Simulation summary

DFT-LDA predicts that cubic Ca2VO4 (No. 227) has a magnetic moment per atom of 0.1 Bohr magnetons per atom.

HSE predicts that MgZnHfTiN4 (P2/m) has a calculated min. direct gap of 1.918 eV.

r²SCAN gives rhombohedral TaNb2Au6 (No. 166) (pressure: 2 GPa) (remark: without LO-TO splitting) a highest optical phonon frequency at Γ of 188 cm^-1.

GGA-PBEsol gives rhombohedral Ba3V2O8 (No. 166) (biaxial ε_∥ = -1%, (0001) plane) (remark: without LO-TO splitting) a highest optical phonon frequency at Γ of 860 cm^-1.

M08-HX gives orthorhombic SnSi3 (No. 44) (uniaxial [001] strain of +0.8%) a calculated min. direct gap of 2.853 eV.

r²SCAN predicts that orthorhombic AgCoIn2Bi2 (No. 22) has a ρ_calc of 9.745 g/cm³, a mean nearest-neighbour distance of 2.933 Å, a lattice parameter a of 5.743 Å, a b-axis length of 9.722 Å, a c lattice constant of 9.941 Å and an average distance from the Co site to its 10 nearest neighbors of 2.946 Å.

PBEsol+D3 gives tetragonal Bi2O2Se (No. 139) (biaxial ε_∥ = -1.5%, (110) plane) an atomic volume of 18 Å3/atom. Experiment gives unstrained Bi2O2Se (I4/mmm) a volume of 18.49 Å³/atom (diffraction).

r²SCAN predicts that trigonal HgCd3SeTe3 (No. 156) (remark: without LO-TO splitting) has a highest optical phonon frequency at Γ of 180 cm^-1.